First-principles data

r2SCANh run on ScNb(PO4)2(SO4) (Cc) finished: net magnetic moment μ = 0.00 Bohr magnetons per atom
HSEsol run on Ba2TiSe4 (P21/m) finished: computed minimum direct band gap = 2.66 eV, computed electronic band gap Eg with SOC included = 2.63 eV, density = 4.99 g/cm^3, decomposition energy (negative if stable) = -13 meV atom⁻¹
r²SCAN run on CaCu2Al(01-15) surface (R-3m, #166) finished: specific surface energy = 1.07 J/m²
r2SCAN+U run on Lu16Cu15NiO48 (P-1, #2) finished: G = 71 GPa, Young's modulus E = 185 GPa
r2SCAN+rVV10 run on rock-salt YP (Fm-3m), (100) surface finished: specific surface energy = 0.97 J/m²
HSE06 run on Pb3Mg2O8 (P63mc) finished: computed minimum direct band gap = 2.09 eV, computed electronic band gap Eg with SOC included = 2.09 eV, density = 7.75 g/cm^3, decomposition energy (negative if stable) = 72 meV atom⁻¹
the study of adsorption in HSE06+D4 (starting from r2SCAN+rVV10's structures) run on Ca2CdAs2(010) surface (Cm, #8) finished: energy change on oxygen adsorption using the HSE06 hybrid functional with Grimme's D4 dispersion = -1.15 eV
r²SCAN run on Ba3FeNb2O9 (P-3m1, #164), V_O⁰ finished: change in total cell magnetization due to one vacancy = -2 μB
r2SCAN, with faces that a learned potential relaxed and DFT didn't run on BaPt5Si12 (C2/m, #12) finished: formation energy of a 5 nm nanoparticle from MLIP-relaxed slabs (no DFT relaxation) = -0.315 eV atom⁻¹
evGW0 from r2SCAN run on Au2SnO3 (P2_12_12_1, #19) finished: lowest direct quasiparticle bandgap at the evGW₀ level = 1.77 eV
optB86b-vdW run on Ta3Te2(001) surface (I4/mmm, #139) finished: specific surface energy = 0.25 J/m²
r²SCAN run on Ta3SiN4 (Pm-3m, #221) finished: average volume per atom = 10.6 Å3/atom
r2SCAN+U run on Ti2VO4 (Fdd2, #43) finished: formation energy of a surface O vacancy = 6.08 eV
r²SCAN run on HfCrCo (Amm2) finished: G = 52 GPa, Young's modulus E = 134 GPa
r²SCAN run on CrAl7(211) surface (Fm-3m, #225) finished: specific surface energy = 1.23 J/m²
r²SCAN run on Cr2Nb3O12 (P2_12_12, #18) finished: net magnetic moment μ = 0.18 Bohr magnetons per atom
r²SCAN run on Sc2Ir3Al(151) surface (Cmmm, #65) finished: specific surface energy = 2.20 J/m²
r2SCAN+rVV10 run on CuGeAsTe (R3m, #160), Cu_i finished: change in total magnetic moment of the cell on adding one Cu atom = 0.00 μB
an optimally tuned hybrid with spin-orbit coupling run on Cu2MgIn2S5 (Cm, #8) finished: computed band gap Eg = 1.48 eV
r²SCAN run on Mn3WS6 (R3) (remark: the magnetic order is undecided) finished: maximum local moment m_max = 4.11 μB, magnetisation μ0M = 0.31 T, E(lowest non-FM order) − E(FM) = -85 meV per magnetic atom
r2SCAN+rVV10 run on C5H8O5N2 (P-1) finished: bulk modulus B0 = 23 GPa
r²SCAN run on Cu7Be(110) surface (Fm-3m, #225) finished: specific surface energy = 1.82 J/m²
r²SCAN run on Ca7Ta12SiO38 (R3, #146) finished: net magnetic moment μ = 0.00 Bohr magnetons per atom
r²SCAN run on Mg2HfTa3N6 (P6_3/mcm, #193), V_N⁰ finished: change in total cell magnetization due to one vacancy = 0.00 μB
r²SCAN run on BaLa8CoSi6O26 (P3, #143) finished: net magnetic moment μ = 0.00 Bohr magnetons per atom
r²SCAN run on CoNiGa2 (P4/mmm, #123) finished: maximum local moment m_max = 0.90 μB, magnetisation μ0M = 0.21 T, absolute DOS spin polarization at EF = 7 %, E(lowest non-FM order) − E(FM) = 23 meV per magnetic atom
HSE06 run on tritin tetroxide (Sn3O4) (P2_1/c, #14) finished: computed minimum direct band gap = 2.82 eV, computed electronic band gap Eg with SOC included = 2.75 eV, density = 5.91 g/cm^3, decomposition energy (negative if stable) = 14 meV atom⁻¹; vs experiment: Sn3O4 (P21/c): band gap 2.61 eV (nanostructure, diffuse reflectance)
r²SCAN run on ScCu6Si2 (P4/mmm), (102) surface finished: work function φ = 4.34 eV
r2SCAN+rVV10, against HSE06's band edges run on AgGaTeSe (I212121), interstitial N finished: acceptor ionisation energy (EA − EV) = 1.14 eV
HSE06 run on spinel MgSc2Te4 finished: computed minimum direct band gap = 1.13 eV, computed electronic band gap Eg with SOC included = 0.81 eV
r²SCAN run on potassium metaphosphate (KPO3) (Pnma, #62) finished: average volume per atom = 16.1 Å3/atom; vs experiment: volume 17.11 Å³/atom (diffraction)
r²SCAN run on MgRh6Si4 (P-6m2, #187) finished: net magnetic moment μ = 0.00 Bohr magnetons per atom